DFT results

[r²SCAN] Ga6N2PAs3 [P1], S substituting for N (site 2 of 2), 1 in 4: density of states within about 0.4 eV of the Fermi level = 0.093 states/eV per atom
[HSE] Cu4 In1 Mg1 [F4̄3m, #216], Fe_Cu, sublattice concentration 1/16: density of states within about 0.4 eV of the Fermi level = 0.346 states/eV per atom, spin polarisation near the Fermi level = -1.83 %, net spin moment of the cell = 2.629 μB, largest spin moment on one atom = 3.089 μB
[DFT-LDA] CaNi3Si2 [P6/mmm], neutral N interstitial, 36-atom cell: density of states within about 0.4 eV of the Fermi level = 0.517 states/eV per atom
[mBJ] Ag2 Mg1 S4 Ti1 [I4̄, #82] (remark: doubtful): electron effective mass = 1.47 m_e
[MACE-MPA-0 (machine-learned potential)] Al1 Ga1 In1 P3 [Pm, #6], Pb_Ga (site 1 of 2), sublattice concentration 1/4: substitution energy = 1.74 eV
[GGA-PBEsol] Cr2 O8 Pb1 Tl2 [R3̄m, #166], Co_Cr, sublattice concentration 1/4: net spin moment of the cell = 1 μB, largest spin moment on one atom = 0.446 μB
[r²SCAN] Co1 Si1 Ti1 [P6̄2m, #189], Mg_Ti, doped with 16.7% magnesium: lattice constant a = 5.992 Å, lattice constant c = 3.717 Å, mean distance from the doped site to its 15 nearest neighbours = 2.827 Å, change in volume per atom = 0.908 %
[r2SCAN+SOC] C15 Laves phase TaV₂: volume = 14.9 Å³/atom [experiment: volume = 15.29 Å³/atom (diffraction)]
[r2SCAN+rVV10] Al2 O1 Y4 [I4/mmm, #139], (1 0 0) facet, film thickness 11.4 Å: work function = 3.14 eV
[GGA-PBEsol] Ba1 In2 S2 Se2 [Cccm, #66], As_S, sublattice concentration 1/8: net spin moment of the cell = 1 μB, largest spin moment on one atom = 0.429 μB
[r²SCAN] Cr1 Cs2 I6 In1 [Fm3̄m, #225], V_Cs⁰, cell size N_atoms = 40 (remark: not the ground state): mean outward shift of the defect site's first shell of neighbours = 0.114 Å, largest shift of a host atom = 0.189 Å
[optB86b-vdW] Ag1 Ba1 Mg2 Zn1 [I4mm, #107], (1 0 0) facet, film thickness 6.8 Å: calculated band gap = 0.00 eV
[GGA-PBEsol] Ga2 Mg1, (0001) thin film, around 10 angstroms thick, outermost gallium swapped out for aluminum (remark: doubtful): density of states within about 0.2 eV of the Fermi level = 0.462 states/eV per atom
[HISS] Ag5 Bi1 Mg4 [P4/mmm, #123], (1 1 0) facet, film thickness 9.5 Å: calculated band gap = 0.00 eV
[r²SCAN] Hf1 Pd1 Sn1 [P6₃mc, #186], Hᵢ⁰, cell size N_atoms = 36: largest shift of a host atom = 0.104 Å
[GGA-PBEsol] CsMnAs [P4/nmm]: largest spin moment on one atom = 3.294 μB
[r²SCAN] Mo3 Ta3 V2 [Immm, #71]: volume = 15.9 Å³/atom
[GGA-PBEsol] Al1 As1 O4 [Cmmm, #65], (1 0 0) facet, film thickness 6.0 Å (remark: doubtful: the gap is so narrow that the bands may be crossed or inverted): calculated band gap = 0.10 eV
[vdW-DF3-opt2] Br2 O6 Sr1 [Cc, #9], S_O (site 6 of 6), sublattice concentration 1/24: calculated widest gap near the Fermi level = 3.146 eV, calculated gap between filled and empty levels = 3.146 eV
[TPSS] Sn5Si3Ge2 [Cm]: calculated band gap = 0.00 eV
[MS1] P1 Pt3 Y1 [I4mm, #107], (1 0 0) facet, film thickness 5.9 Å: work function = 4.20 eV
[HSE03] As4 Ga1 In4 N1 [I4̄, #82], (1 0 0) facet, film thickness 4.5 Å: calculated smallest direct gap = 0.953 eV
[HSE] Cs2MoBr6 [Fm-3m], neutral Cs vacancy, 36-atom cell: net spin moment of the cell = 7 μB, largest spin moment on one atom = 1.484 μB
[TM] Al2Ge2O7 [Fd-3m] (remark: doubtful): hole mass (harmonic mean over directions) = 0.904 m_e